Simulation summary

| Formula | Space group | Theory | Volume [Å³/atom] | measured |
|---|---|---|---|---|
| Co$_{3}$Ni | I4/mmm | DFT (r2SCAN) | 10.7 | - |
| Ca2PdPtIn | C2 | DFT (r2SCAN) | 22.8 | - |
| Hf$_{6}$CuZn$_{5}$ | Immm | DFT (r2SCAN) | 17.5 | - |
| Ga$_{3}$AlP$_{2}$As$_{2}$ | Fmm2 | GFN1-xTB (tight binding) | 22.7 | - |
| 2H-LiNbS$_{2}$ | - | DFT (PBEsol) | 15.4 | volume 15.49 Å³/atom (diffraction) |
| PdSi | P4/nmm | SevenNet-0 (machine-learned potential) | 14.4 | PdSi (Pnma): volume 14.65 Å³/atom (diffraction) |
| Pt$_{2}$Se$_{3}$Te | P2/m | rVV10 | 23.0 | - |
| RbIn$_{4}$I$_{5}$ | I4/m | PET-OMAD-S (machine-learned potential) | 40.9 | - |
| Y$_{3}$RhPd$_{2}$Ga$_{3}$ | P$\bar{6}$2m | DFT (PBEsol) | 18.9 | - |
| Y$_{2}$S$_{2}$Se | Immm | DFT (r2SCAN) | 27.7 | - |
| YPdGa$_{2}$ | Cmcm | r²SCAN+D3(BJ) | 18.0 | - |
| NiAs-type TiS | - | MACE-MPA-0 (machine-learned potential) | 14.8 | volume 15.18 Å³/atom (diffraction) |
| HCdOF | Pmn21 | DFT-LDA | 11.1 | - |
| BaPd$_{2}$P$_{4}$ | I4/mmm | DFT (r2SCAN) | 20.0 | - |
| Po$_{6}$Bi$_{4}$As$_{2}$Se$_{3}$ | C2/m | PET-MAD-S 1.6+D3(BJ) (machine-learned potential) | 32.5 | - |
| Hg$_{2}$Zn$_{3}$CdS$_{2}$Se$_{4}$ | P1 | SG4 | 24.2 | - |